DFT results

Al3NP2 (P3m1)
functional: PET-OMAD-S (machine-learned potential)
isotropic shear modulus μ (Hill approximation): 43.90 GPa
E$_{VRH}$: 114.8 GPa
elastic stiffness constant C$_{11}$: 150.8 GPa
elastic stiffness constant C$_{12}$: 65.71 GPa
elastic stiffness constant C$_{13}$: 62.46 GPa
elastic stiffness constant C$_{33}$: 220.8 GPa

B1 SrO
functional: DFT-PBEsol
isotropic shear modulus μ (Hill approximation): 59.74 GPa
E$_{VRH}$: 148.0 GPa
elastic stiffness constant C$_{11}$: 184.9 GPa
elastic stiffness constant C$_{12}$: 49.03 GPa
elastic stiffness constant C$_{44}$: 54.81 GPa
ν$_{H}$: 0.238
observed: shear modulus = 58.7 GPa, Young's modulus = 143 GPa (cubic, 293 K, polycrystal average from single-crystal data), C11 = 160.1 GPa (rock salt, single crystal), C12 = 46 GPa (298 K), C44 = 56 GPa (NaCl type, single crystal, 298 K), Poisson's ratio = 0.21 (cubic, polycrystal, 293 K)